Computed values

According to PBE, TaNbAs₃P (Cm) has a heat of formation of -0.5 eV atom⁻¹. At the PBEsol level, TiW5 (Cmmm) (remark: doubtful: it includes the strain energy of another functional's geometry) shows a heat of formation of -0.1 eV atom⁻¹. At the PBE+D3(BJ) level, BiSb7Te12 (R3m) shows a heat of formation of -0.1 eV atom⁻¹. At the MACE-MPA-0 (machine-learned potential) level, Mn2SbBi (P-6m2) shows a heat of formation of 0.0 eV atom⁻¹. At the SCAN level, SiSn (Imm2) (remark: doubtful: it includes the strain energy of another functional's geometry) shows a heat of formation of 0.2 eV atom⁻¹. According to PBE, zinc-blende GaP (F-43m) has a heat of formation of -0.4 eV atom⁻¹. As measured, it has a formation enthalpy of -103.2 kJ/mol (298 K, tin solution calorimetry). At the rVV10 level, a sheet of GeBi₂Se₄ (R3m) (1L) (remark: doubtful: it includes the strain energy of another functional's geometry) shows a heat of formation of -0.2 eV atom⁻¹. According to r²SCAN, Ga₂B₂N₂SbAs (Pm) has a heat of formation of -0.1 eV atom⁻¹. At the PBE level, intermetallic Y₂AlIn₅ (I4/mmm) shows a heat of formation of -0.4 eV atom⁻¹. According to LDA, In₃Ga₂N₂As₃ (Cm) has a heat of formation of -0.2 eV atom⁻¹. At the PBE+D3(BJ) level, potassium cadmium oxide (K₂Cd₂O₃) (P2₁/c) shows a heat of formation of -1.2 eV atom⁻¹. According to PBEsol, NaLiN2O6 (R-3) has a heat of formation of -1.1 eV atom⁻¹. According to PBE, lithium copper molybdenum oxide (Li₂CuMo₂O₈) (P1̄) has a heat of formation of -1.8 eV atom⁻¹. According to PET-OMAD-S+D3(BJ) (machine-learned potential), Hf₂ZrSSe₅ (Cm) has a heat of formation of -1.4 eV atom⁻¹. At the r²SCAN level, magnesium cadmium selenide (MgCdSe₂) (R3m) shows a heat of formation of -1.1 eV atom⁻¹. According to PBE+D3(BJ), a sheet of BiSb₃S₃Te₃ (Cm) (1L) has a heat of formation of -0.2 eV atom⁻¹. According to PBEsol, thortveitite-type indium disilicate has a heat of formation of -2.3 eV atom⁻¹. At the LDA level, A-type scandia (remark: doubtful: it includes the strain energy of another functional's geometry) shows a heat of formation of -3.8 eV atom⁻¹. In the lab, Sc2O3 (Ia-3) shows a formation enthalpy of -1918.8 kJ/mol (298 K). At the r²SCAN+D3(BJ)+SOC level, ZrSnSe4 (P2/m) (remark: doubtful: it includes the strain energy of another functional's geometry) shows a heat of formation of -0.9 eV atom⁻¹. According to PBE, GaAl₅AsP₅ (Pmm2) has a heat of formation of -0.6 eV atom⁻¹. At the LDA level, cesium palladium bismuth arsenide (Cs₂PdBiAs) (Amm2) shows a heat of formation of -0.5 eV atom⁻¹. At the PET-OMat-S (machine-learned potential) level, Si₃GeSn₂ (Imm2) shows a heat of formation of 0.1 eV atom⁻¹. At the PBE level, Tl₂ZnICl₃ (P2₁) shows a heat of formation of -1.0 eV atom⁻¹. According to SevenNet-0 (machine-learned potential), a sheet of PtSSe (P3m1) (1L) (remark: doubtful: it includes the strain energy of another functional's geometry) has a heat of formation of -0.3 eV atom⁻¹. At the PW91 level, Ir2PdNiGe4 (Pm) (remark: doubtful: it includes the strain energy of another functional's geometry) shows a heat of formation of -0.3 eV atom⁻¹. At the PW91 level, PdSeS (P21/c) (remark: doubtful: it includes the strain energy of another functional's geometry) shows a heat of formation of -0.2 eV atom⁻¹. At the PBEsol level, AlB₃P₄ (P4̄3m) shows a heat of formation of -0.2 eV atom⁻¹. According to PBEsol, PdNiGeSi (Pmn2₁) (remark: doubtful: it includes the strain energy of another functional's geometry) has a heat of formation of -0.5 eV atom⁻¹. According to SevenNet-0 (machine-learned potential), Ba2RuSnO6 (Fm-3m) has a heat of formation of -2.0 eV atom⁻¹. According to MS2, MoW₂Se₃Te₃ (Cm) (remark: doubtful: it includes the strain energy of another functional's geometry) has a heat of formation of -0.4 eV atom⁻¹. According to PET-OMAD-S (machine-learned potential), intermetallic AuIn (P4/mmm) has a heat of formation of -0.1 eV atom⁻¹. Experimentally, AuIn (phase not stated) has a formation enthalpy of -10.8 kcal/mol (298.15 K). At the PBEsol level, a sheet of TaMoTe2Se2 shows a heat of formation of -0.5 eV atom⁻¹.